DFT results

CrMnPGe in Cm, -3% uniaxial strain along [100]
functional: DFT (PBEsol)
remark: doubtful
calculated band gap: 0.00 eV

Ca2Sn in Pnma
functional: DFT (PBE)
largest Sn–ligand distance in the first coordination shell: 3.696 Å

Mg₄TiSnO₈ in No. 216, applied [110]–[001] shear of +3%
functional: hybrid DFT (HSE06)
calculated band gap: 4.67 eV

wurtzite boron arsenide
functional: DFT (PBE)
calculated band gap: 1.15 eV
experiment: BAs (zincblende, F-43m): band gap 1.83 eV (single crystal, UV-Vis transmission)